* WNbS3Te [P3m1], (0001)-plane biaxial strain: +0.8%: PBE+D3(BJ) lattice parameter a 3.338 angstrom, unit cell dimension c 12.23 angstrom, density 7.043 g/cm^3, average distance from each atom to its closest neighbor 2.495 angstrom, min. Te–1NN distance 2.725 angstrom, maximum first-shell Te–neighbour separation r_max 2.725 angstrom
* AlGaNSb [R3m]: rev-vdW-DF2 lattice parameter a 3.159 angstrom, unit cell dimension c 25.80 angstrom, density 5.193 g/cm^3, average distance from each atom to its closest neighbor 2.121 angstrom
* GaCuAsCl [I212121]: DFT-PBE lattice parameter a 5.816 angstrom, b lattice parameter 5.997 angstrom, unit cell dimension c 10.73 angstrom, density 4.325 g/cm^3, average distance from each atom to its closest neighbor 2.425 angstrom
* ordered Ga0.25Al0.75As [P2/m], (100)-plane biaxial strain: +1%: DFT-PBE lattice parameter a 6.028 angstrom, b lattice parameter 3.839 angstrom, unit cell dimension c 6.642 angstrom, density 4.866 g/cm^3, average distance from each atom to its closest neighbor 2.657 angstrom, min. As–1NN distance 2.634 angstrom
* In2CdGeO6 [P-6m2], under an applied pressure of 7.5 GPa: DFT-r2SCAN lattice parameter a 3.463 angstrom, unit cell dimension c 12.01 angstrom, density 6.799 g/cm^3, average distance from each atom to its closest neighbor 1.970 angstrom, min. Cd–1NN distance 2.000 angstrom, maximum first-shell Cd–neighbour separation r_max 2.000 angstrom
* ordered Mg0.25Cd0.75S [R3m], +1.6% axial strain in the [0001] direction: DFT-PBEsol lattice parameter a 4.075 angstrom, unit cell dimension c 40.67 angstrom, density 4.171 g/cm^3, average distance from each atom to its closest neighbor 2.500 angstrom, min. Mg–1NN distance 2.456 angstrom, maximum first-shell Mg–neighbour separation r_max 2.474 angstrom
* ordered ZnS0.625Se0.375 [P3m1]: DFT-r2SCAN lattice parameter a 3.879 angstrom, unit cell dimension c 25.43 angstrom, density 4.612 g/cm^3, average distance from each atom to its closest neighbor 2.357 angstrom, min. Se–1NN distance 2.413 angstrom, maximum first-shell Se–neighbour separation r_max 2.458 angstrom
* Ga3B3N5As [P3m1], under an applied pressure of 1 GPa: r2SCAN+rVV10 lattice parameter a 2.801 angstrom, unit cell dimension c 17.60 angstrom, density 5.366 g/cm^3, average distance from each atom to its closest neighbor 1.717 angstrom, min. As–1NN distance 2.438 angstrom, maximum first-shell As–neighbour separation r_max 2.438 angstrom
* lithium copper tungsten oxide Li2CuW2O8 [P-1], +1.5% axial strain in the [100] direction: DFT-PBE lattice parameter a 5.168 angstrom, b lattice parameter 5.463 angstrom, unit cell dimension c 5.955 angstrom, density 6.437 g/cm^3, average distance from each atom to its closest neighbor 1.886 angstrom, min. Li–1NN distance 2.017 angstrom; vs lab value: Li2CuW2O8 (P-1): a = 4.962, b = 5.492, c = 5.884 Å (powder XRD, on the paper's own axes)
* Ag4CuNiSn2 [P-4m2]: DFT-PBEsol lattice parameter a 4.146 angstrom, unit cell dimension c 7.639 angstrom, density 10.01 g/cm^3, average distance from each atom to its closest neighbor 2.739 angstrom
* ordered Ge0.25Si0.75 [P-6m2], (11-20)-plane biaxial strain: -0.75%: DFT-PBEsol lattice parameter a 3.853 angstrom, unit cell dimension c 12.69 angstrom, density 3.175 g/cm^3, average distance from each atom to its closest neighbor 2.357 angstrom, min. Si–1NN distance 2.346 angstrom, maximum first-shell Si–neighbour separation r_max 2.404 angstrom
* L10 RhTi: DFT-r2SCAN lattice parameter a 2.941 angstrom, unit cell dimension c 3.413 angstrom, density 8.481 g/cm^3, average distance from each atom to its closest neighbor 2.690 angstrom, min. Rh–1NN distance 2.690 angstrom, maximum first-shell Rh–neighbour separation r_max 2.941 angstrom; vs lab value: a = 2.95, c = 3.36 Å (tetragonally distorted CsCl type); RhTi (phase not stated): density 8.31 g/cm³